Computed values

Li4N4NbSc (space group P2/m) by GGA-PBE -> calculated smallest direct gap 1.042 eV
ordered Si0.5Ge0.5 (space group P3m1), (11-20) plane strained biaxially by -3% by GGA-PBEsol (remark: doubtful) -> energy relative to the unstrained cell 22.28 meV/atom
trirutile MgO6Ta2 by HSE06@PBE -> calculated smallest direct gap 4.815 eV; vs experiment: band gap 4.28 eV (absorption edge in optical transmission)
MoSeTe, 2D sheet, -1.2% equibiaxial in-plane strain by GGA-PBEsol -> lowest optical phonon at the zone centre (negative if imaginary) 138.0 cm⁻¹
ordered Cd0.5Mg0.375Zn0.125Te (space group I-4m2), P = 1 GPa by GGA-PBE -> volume 34 Å³/atom
MoNbSi6Ta (space group P2221), P2221 ordered phase, 0% dissimilar pairs by PET-OMat-S (machine-learned potential) -> volume 14 Å³/atom
TaNbP2 (space group Pc), -1.5% biaxial strain in the (001) plane by SevenNet-0 (machine-learned potential) -> volume 16 Å³/atom
ordered W0.5Mo0.5N (space group Pmm2), +1.5% [100] uniaxial strain, lateral dimensions fixed by PET-OMAD-S (machine-learned potential) -> energy relative to the unstrained cell 3.379 meV/atom, uniaxial stress, positive in tension 7.213 GPa